r2SCAN run on Mg₂Pb (space group Fm-3m), on the lattice of Mg2Sn finished: Poisson's ratio (Voigt–Reuss–Hill average) = 0.222, longitudinal acoustic velocity (polycrystalline average) = 4.105 km/s, shear sound speed (polycrystalline) = 2.455 km/s, elastic Debye temperature θD = 273.6 K; vs observed: unstrained Mg2Pb (Fm-3m): Poisson's ratio 0.21, Debye temperature 275 K (from elastic constants, from measured elastic constants)
PBEsol run on Ru₄Ir₃ (space group P3m1), +1.5% uniaxial strain along [11-20] finished: average Poisson strain = -0.362 %
PBEsol run on TaMoSe₄, 2D sheet, -1.2% biaxial strain in its plane finished: electronic density of states near the Fermi level (within about 0.2 eV) = 0.631 states/eV per atom, strain energy = 3.812 meV atom⁻¹, mean in-plane 2D stress (positive = tensile) = -1.448 N/m
LAK run on CdSnS₂ (space group Pmm2), on the lattice of PbSnS2 finished: electronic density of states near the Fermi level (within about 0.2 eV) = 0.113 states/eV per atom
PBEsol run on InBAl₂N₄ (space group P-42m) finished: ΔHf = -0.75 eV/atom
GFN1-xTB (tight binding) run on anti-CdI2-type Ti₂O, -1.5% biaxial strain in the (0001) plane (remark: without LO-TO splitting) finished: highest Γ-point phonon frequency = 347 cm^-1
PBEsol run on CoSnO₃ (space group R-3) (remark: not the ground state) finished: largest single-site spin moment (m_max) = 2.481 μ_B
r2SCAN run on ordered PdGe₀.₅Si₀.₅ (space group Pmn2₁) finished: a = 3.463 Å, unit cell dimension b = 5.750 Å, unit-cell parameter c = 6.213 Å, ρ = 8.418 g/cm3, mean NN distance = 2.472 Å, smallest first-neighbour distance of germanium = 2.512 Å
rev-vdW-DF2 run on AgAuB2C2 (space group P-3m1), -2% biaxial strain in the (0001) plane finished: a = 2.701 Å, unit-cell parameter c = 10.31 Å, ρ = 8.934 g/cm3, mean NN distance = 1.939 Å, smallest first-neighbour distance of gold = 2.701 Å, maximum first-shell Au–neighbour separation r_max = 2.701 Å
PBE+D3(BJ) run on rhombohedral Bi₂Se₃ (space group R-3m), +0.8% biaxial strain in the (0001) plane finished: lowest zone-centre optic mode frequency (negative when imaginary) = 43.69 cm^-1
LDA run on ZnSnO₂ (space group P4mm) finished: average volume per atom = 15.6 Å³ per atom
rSCAN run on ordered Hg₀.₅Zn₀.₅Se₀.₂₅S₀.₂₅Te₀.₅ (space group P3m1) finished: average volume per atom = 28.2 Å³ per atom
LDA (VWN) run on TiCoNiSi₆ (space group P3m1) finished: electronic density of states near the Fermi level (within about 0.2 eV) = 0.272 states/eV per atom
PBEsol run on Zr₂TaCo₂Si₃ (space group Cmc2₁), -0.8% biaxial strain in the (001) plane finished: average volume per atom = 14.4 Å³ per atom
PBEsol run on AuCuGa₂O₄ (space group P-6m2), at 3 GPa finished: a = 2.966 Å, unit-cell parameter c = 11.83 Å, ρ = 8.549 g/cm3, mean NN distance = 1.938 Å, smallest first-neighbour distance of gallium = 1.982 Å, maximum first-shell Ga–neighbour separation r_max = 1.988 Å
HSE03 run on Bi2AlSbTe6, sheet (remark: doubtful) finished: ionization potential = 5.04 eV